Fe3Ge2O8 (P21/c): calculated and measured properties

Volume. In the lab it is 11.06 Å³/atom (diffraction). Calculations give 11.19 Å³/atom with r²SCAN+U.